DFT results

According to PBE0@PBE, matteuccite (NaH3SO5) has a theoretical widest DOS gap near the Fermi level E_F of 8.272 eV and a theoretical electronic gap between occupied and empty levels of 8.272 eV.

According to HSE06@PBE, Ge replacing In (Ge_In) in CsRbLiInCl6 (F-43m) (1-in-4 replacement) (remark: doubtful) has a theoretical widest DOS gap near the Fermi level E_F of 1.914 eV and a M_tot per cell of 1 μB.

According to HSE03, C substituting for N (next to 1 Si) in ZnSiN2 (R3m) (1 in 14) has a theoretical widest DOS gap near the Fermi level E_F of 0.776 eV, a theoretical electronic gap between occupied and empty levels of 0.000 eV, a M_tot per cell of 0.998 μB and a largest atomic spin magnetic moment of 0.250 μB.

According to PBEsol+D3, Sb replacing Cd (Sb_Cd) in CdInAlO4 (Imma) (1-in-4 replacement) has a theoretical widest DOS gap near the Fermi level E_F of 0.932 eV and a theoretical electronic gap between occupied and empty levels of 0.000 eV.

According to PBEsol, SnGe2SeTe2 (P3m1) has a theoretical widest DOS gap near the Fermi level E_F of 0.341 eV and a theoretical electronic gap between occupied and empty levels of 0.341 eV.

At the vdW-DF2 level, Ge substituting for C (site 2 of 2) in SnC3O8 (C2) (1 in 6) shows a theoretical widest DOS gap near the Fermi level E_F of 2.753 eV and a theoretical electronic gap between occupied and empty levels of 2.753 eV.

At the PBE0@PBE level, Cd3Zn5S4Se4 (P1) shows a theoretical widest DOS gap near the Fermi level E_F of 2.947 eV and a theoretical electronic gap between occupied and empty levels of 2.947 eV.

According to HSE06@PBE, a neutral S vacancy (V_S) in ordered Li2Se0.25S0.75 (Pm-3m) (48 atoms/cell) has a theoretical widest DOS gap near the Fermi level E_F of 2.264 eV and a theoretical electronic gap between occupied and empty levels of 1.641 eV.

According to HSE06, Ga replacing Zn (Ga_Zn) in ordered Cd0.5Zn0.5S0.5Se0.5 (P3m1) (1-in-9 replacement) (remark: doubtful: the step to a band edge, which was taken from another method's bands, may not hold here) has a theoretical widest DOS gap near the Fermi level E_F of 0.820 eV and a theoretical electronic gap between occupied and empty levels of 0.000 eV. Experimentally, Cd0.5Zn0.5S0.5Se0.5 (wurtzite, P63mc) has a band gap of 2.45 eV (film, 300 K, optical transmission).

According to HSE06+D3(BJ), SnGe2O6 (C2) has a theoretical widest DOS gap near the Fermi level E_F of 4.549 eV and a theoretical electronic gap between occupied and empty levels of 4.549 eV.

According to HSE06, ScBi2AlO6 (R3) has a theoretical widest DOS gap near the Fermi level E_F of 4.109 eV and a theoretical electronic gap between occupied and empty levels of 4.109 eV.

At the PBE level, V substituting for Ti in cubic SrTiO3 (Pm-3m) (25% V) shows a theoretical widest DOS gap near the Fermi level E_F of 1.254 eV and a theoretical electronic gap between occupied and empty levels of 0.000 eV. Experiment gives undoped SrTiO3 (Pm-3m) a band gap of 3.2 eV (298 K).